DFT results

formula & space group & case & theory & remark & result & experimental value \\
\hline
GeWO$_{5}$ & Amm2, #38 & - & DFT (PBEsol) & - & density of states within about 0.2 eV of the Fermi level 0.125 states/eV per atom & - \\
orthorhombic zinc monoantimonide & - & +2% [100] uniaxial strain, lateral dimensions fixed & DFT (r2SCAN) & without LO-TO splitting & highest zone-center phonon 193 cm⁻¹ & unstrained ZnSb (orthorhombic, Pbca): highest zone-centre phonon 195 cm⁻¹ (single crystal, infrared reflectivity) \\
tin diselenide & Pa-3, #205 & - & hybrid DFT (HSE06) & doubtful: the step to a band edge, which was taken from another method's bands, may not hold here & calculated band gap 0.00 eV & SnSe2 (P-3m1): band gap 1.23 eV (piezoreflectance and absorption) \\
NiCoFe$_{6}$ & P4/mmm, #123 & - & EAM (force field) & - & elastic constant C44 116.4 GPa; Poisson's ratio (Hill average) 0.320; longitudinal speed of sound in a polycrystal 5.686 km/s; transverse speed of sound in a polycrystal 2.926 km/s; elastic Debye temperature 430.9 K & - \\
Li2Pb & Fd-3m & on the lattice of Ga2Pb & DFT (PBE) & - & mean distance to the nearest neighbour 3.091 Å; mean distance from the Li site to its 6 nearest neighbours 2.922 Å & - \\
CoPdTe4 & P2/m & -2.4% biaxial strain in the (001) plane & DFT-LDA & - & lattice constant a 5.015 Å; lattice constant b 3.744 Å; lattice constant c 6.907 Å; density 8.657 g/cm³; mean distance to the nearest neighbour 2.524 Å; shortest distance from Co to its first shell of neighbours 2.499 Å & - \\
MoReO$_{5}$ & Cc, #9 & under 2 GPa pressure & DFT (PBE) & doubtful: the average over energy may be far from the value at the Fermi level itself, and can even change the other way & density of states within about 0.4 eV of the Fermi level 0.366 states/eV per atom & - \\
Ga$_{6}$P$_{5}$As & P3m1, #156 & +2% (0001) biaxial strain, out-of-plane dimension fixed & HSE06@PBE & - & calculated band gap 1.39 eV & - \\
CaH$_{12}$O$_{6}$Br$_{2}$ & P321, #150 & - & AM05 & - & calculated smallest direct gap 4.332 eV & - \\
In4TeSeS2 & P3m1, trigonal & P3m1-ordered, unlike-pair fraction 12% & PET-OMat-S+D3(BJ) (machine-learned potential) & - & volume 29.3 Å³ per atom & - \\
rock salt tin monosulfide & Fm-3m, #225 & +2% equibiaxial strain in (001) & DFT (PBEsol) & without LO-TO splitting & highest zone-center phonon 60 cm⁻¹ & - \\
titanium & Im-3m, #229 & - & optB88-vdW & - & density of states within about 0.2 eV of the Fermi level 2.234 states/eV per atom; mean Fermi velocity 3.055 10⁵ m/s & - \\
Al$_{2}$InScO$_{6}$ & P-3m1, #164 & under 6 GPa pressure & DFT-LDA & - & electron effective mass 0.47 electron masses & - \\
In$_{3}$ScGa$_{2}$N$_{6}$ & C2, #5 & - & PET-MAD-S 1.6 (machine-learned potential) & without LO-TO splitting & highest zone-center phonon 648 cm⁻¹ & - \\
SnSiC2 & P63mc & -1.5% uniaxial strain along [0001], other dimensions held & B3LYP & doubtful: it includes the strain energy of another functional's geometry & energy relative to the unstrained cell 4.922 meV/atom & - \\
B$_{12}$PbSn & P4/mmm, #123 & - & DFT (PBE) & doubtful & hole mass (harmonic mean over directions) 0.409 m_e & - \\